formula  space group  case  method  remark  result  lab value
EuSO$_{4}$  P$\bar{3}$m1, trigonal  -  r2SCAN  -  calculated smallest valence-to-conduction band separation at the same k-point 1.86 eV  -
γ-FeLiO$_{2}$  I4$_{1}$/amd, tetragonal  -  r2SCAN  -  largest site-resolved magnetic moment 3.84 μB; saturation magnetization 0.00 T; magnetic energy difference ΔE = E$_{other}$ − E$_{FM}$ (lowest-energy other order) -234.2 meV per magnetic atom  ordered moment 4.5 μB (tetragonal, for Fe, 77 K)
Bi$_{2}$AcO$_{4}$I  Pmmn, orthorhombic  -  r2SCAN+rVV10  -  average volume per atom 20.4 Å³/atom  -
FeMn$_{2}$NiO$_{6}$  R3, rhombohedral  transition: Curie  r2SCAN linear response, Monte Carlo  -  T$_{C}$ (linear response) 524 K  -
TlBiS2  R-3m  -  optB86b-vdW  -  formation energy per atom -0.47 eV/atom  -
TmPd5In3  P3m1  -  PBE  -  mass density 10.57 g/cc; DOS at the Fermi level 0.46 per eV per atom  -
CuSe$_{2}$Br  P2$_{1}$/c, monoclinic  -  HSEsol  -  formation energy per atom -0.29 eV/atom  -
Cr$_{2}$Fe$_{2}$Ag$_{4}$O$_{11}$  P321, trigonal  -  r2SCAN+rVV10  -  calculated energy gap 1.20 eV  -
BaRbPO$_{4}$  Pnma, orthorhombic  -  HSEsol  -  net magnetic moment μ 0.00 μB/atom  -
MoF3  Fd-3m  -  r2SCAN+U  -  average volume per atom 21.1 Å³/atom  MoF3 (Pm-3m): volume 14.81 Å³/atom (diffraction)
CsVF4  P4/mmm  -  HSE06  -  formation energy per atom -3.28 eV/atom  -
Co1 Mo1 O5 P1  #15  -  r2SCAN+U  -  energy above the lowest-energy combination of other phases 8 meV per atom  -
Si9O16(OH)4  C2  -  DD-r2SCANH  -  DD-r2SCANH minimum direct gap minus fundamental gap 0.05 eV  -
Ni$_{2}$LiH$_{3}$  C2/c, monoclinic  -  r2SCAN  -  net magnetic moment μ 0.00 μB/atom  -
Ta$_{3}$Eu$_{2}$KO$_{10}$  P4/mmm, tetragonal  -  r2SCAN  the magnetic order is undecided  largest site-resolved magnetic moment 6.67 μB; saturation magnetization 0.69 T; magnitude of the spin polarisation P at the Fermi energy 86 %; magnetic energy difference ΔE = E$_{other}$ − E$_{FM}$ (lowest-energy other order) -1 meV per magnetic atom  -
IrCa$_{2}$TlO$_{6}$  C2/m, monoclinic  -  r2SCAN  -  calculated energy gap 0.88 eV  -
PbS  Cmcm  -  r2SCAN+rVV10  -  net magnetic moment μ 0.00 μB/atom  -
gamma-FeTiH$_{2}$  Cmmm, orthorhombic  spin-paired calculation  r2SCAN  -  calculated energy gap 0.00 eV  -
MnTaO4  Pc  -  PBE  -  average volume per atom 11.2 Å³/atom  -
TiNaRb$_{2}$F$_{6}$  Immm, orthorhombic  -  r2SCAN+U  -  formation energy per atom -3.38 eV/atom  -
EuBiO4  Fddd  -  the free ion's multiplets  -  effective paramagnetic moment μ$_{eff}$ of the isolated f-electron ion at room temperature 3.1 μB  -
CsF3  Pnnm  -  B3LYP  -  calculated energy gap 4.78 eV  -
NbScN$_{2}$  P6$_{3}$/mmc, hexagonal  -  r2SCAN  -  average volume per atom 10.8 Å³/atom  -
TaCaF$_{7}$  Imma, orthorhombic  -  HSE06  -  formation energy per atom -3.62 eV/atom  -